| Compound | Space group | Method | Remark | Result | expt. |
|---|---|---|---|---|---|
| FeBiSr2O6 | C2/m, #12 | r2SCAN+U | - | largest atomic moment 3.95 μB; magnetisation 0.00 T; lead of parallel spins over the best other order -87 meV per magnetic atom | - |
| Be5Co2Fe8Si5 | I4/m, #87 | r2SCAN | - | largest atomic moment 1.34 μB; magnetisation 0.00 T; size of the spin polarisation at Fermi level 0.0 % | - |
| MnSnSe2Cl | C2/m | r2SCAN+rVV10 | - | largest atomic moment 4.35 μB; magnetisation 0.41 T; size of the spin polarisation at Fermi level 33 %; lead of parallel spins over the best other order 40 meV per magnetic atom | - |
| FeRbF3 | Cmmm, #65 | r2SCAN+U | - | largest atomic moment 3.49 μB; magnetisation 0.00 T; lead of parallel spins over the best other order -37 meV per magnetic atom | FeRbF3 (Pm-3m): ordered moment = 4.6 μB (for Fe); FeRbF3 (phase not stated): saturation moment per atom = 0.103 μB (1.46 K, weak spontaneous moment) |
| tetragonal ETO | - | HSE06 | - | largest atomic moment 6.77 μB; magnetisation 0.00 T; lead of parallel spins over the best other order -1 meV per magnetic atom | saturation moment per atom = 1.346 μB (perovskite, slightly tetragonal at low temperature, powder, SQUID magnetometry) |
| Fe2Ni2SiP | P21/m | r2SCAN | - | largest atomic moment 1.92 μB; magnetisation 0.00 T; size of the spin polarisation at Fermi level 3 %; lead of parallel spins over the best other order -26 meV per magnetic atom | - |
| CoFeO2(OH)2 | Pmc21 | r2SCAN+U+rVV10 | - | largest atomic moment 3.96 μB; magnetisation 0.00 T; lead of parallel spins over the best other order -89 meV per magnetic atom | - |
| IrPt2O4 | P42/mmc, #131 | r2SCAN | - | largest atomic moment 0.52 μB; magnetisation 0.17 T; size of the spin polarisation at Fermi level 23 %; lead of parallel spins over the best other order 13 meV per magnetic atom | - |
| Tl3MnFeSe4 | C2 | r2SCAN | - | largest atomic moment 3.84 μB; magnetisation 0.00 T; lead of parallel spins over the best other order -514.5 meV per magnetic atom | - |
| Tc2LaNaO6 | R32, #155 | HSE06 | - | largest atomic moment 1.59 μB; magnetisation 0.00 T; lead of parallel spins over the best other order -271 meV per magnetic atom | - |
| cesium tetraiodoferrate(III) | I41/a, #88 | r2SCAN+U+rVV10 | - | largest atomic moment 3.85 μB; magnetisation 0.00 T; lead of parallel spins over the best other order -5 meV per magnetic atom | - |
| NaFeO3 | Pm-3m | r2SCAN | - | largest atomic moment 2.75 μB; magnetisation 0.96 T; size of the spin polarisation at Fermi level 46 %; lead of parallel spins over the best other order 125 meV per magnetic atom | - |
| Gd2PbSe4 | Fd-3m, #227 | r2SCAN | - | largest atomic moment 6.99 μB; magnetisation 0.00 T; lead of parallel spins over the best other order -1.5 meV per magnetic atom | - |
| Mn2YH4 | I41/a, #88 | r2SCAN | - | largest atomic moment 3.14 μB; magnetisation 0.00 T; size of the spin polarisation at Fermi level 0.0 %; lead of parallel spins over the best other order -20 meV per magnetic atom | - |
| ReAg2ICl5 | Imma, #74 | r2SCAN+rVV10 | - | largest atomic moment 1.69 μB; magnetisation 0.00 T; lead of parallel spins over the best other order -4 meV per magnetic atom | - |
| Fe2Sr3Si3O12 | Ia-3d, #230 | r2SCAN | - | largest atomic moment 4.00 μB; magnetisation 0.00 T; lead of parallel spins over the best other order -11 meV per magnetic atom | - |
| LiBaMn3N3 | P4/nmm | r2SCAN+rVV10 | - | largest atomic moment 3.28 μB; magnetisation 0.00 T; lead of parallel spins over the best other order -657 meV per magnetic atom | - |
| CrNiCsF6 | Imma, #74 | PBE | - | largest atomic moment 2.33 μB; magnetisation 0.08 T; lead of parallel spins over the best other order -19 meV per magnetic atom | - |
| PbSc2 | P4/nmm, #129 | r2SCAN | the magnetic order is undecided | largest atomic moment 0.07 μB; magnetisation 0.01 T; size of the spin polarisation at Fermi level 16 %; lead of parallel spins over the best other order 1.2 meV per magnetic atom | - |
| TbCrO4 | Cmc21 | r2SCAN+U | 4f moments left out | largest atomic moment 0.90 μB; magnetisation 0.17 T; lead of parallel spins over the best other order 3 meV per magnetic atom | TbCrO4 (I41/a): ordered moment = 8.97 μB (for Tb, 2 K, neutron powder diffraction) |
| CaFeO2Cl | C2/m | PBE | - | largest atomic moment 3.40 μB; magnetisation 0.00 T; lead of parallel spins over the best other order -264 meV per magnetic atom | - |
| RuOF | Pmn21, #31 | r2SCAN | - | largest atomic moment 0.30 μB; magnetisation 0.00 T; lead of parallel spins over the best other order -26 meV per magnetic atom | - |
| L21 PbMnRh2 | - | PBE | - | largest atomic moment 3.88 μB; magnetisation 0.86 T; size of the spin polarisation at Fermi level 29 %; lead of parallel spins over the best other order 58 meV per magnetic atom | saturation moment per atom = 1.03 μB (L2_1) |
| MnFeO2 | I-42d | r2SCAN+U | - | largest atomic moment 4.00 μB; magnetisation 0.23 T; lead of parallel spins over the best other order -169 meV per magnetic atom | - |